DFT results

delta-HAlO2 (Pmn21, #31) / DFT-PBEsol / lattice constant a 2.843 angstrom / b 4.183 angstrom / cell length c 4.706 angstrom / density 3.560 g/cc / average distance from each atom to its closest neighbor 1.363 angstrom [experimental value: a = 2.832, b = 4.224, c = 4.713 Å (diffraction, on the paper's own axes), density = 3.533 g/cm³ (δ)]
cubic Na3Sb (Fm-3m, #225) / PET-OMAD-S (machine-learned potential) (remark: without LO-TO splitting) / top zone-centre optical mode 163 cm⁻¹
MgCdSe2 (R-3m) / DFT-PBE / atomic volume 23 Å³/atom
zinc-blende GaAs (F-43m), +0.75% shear strain between [110] and [001] / mBJ / directionally averaged hole effective mass (harmonic mean) 0.175 m_e [experimental value: unstrained GaAs (F-43m): hole mass = 0.48 m_e]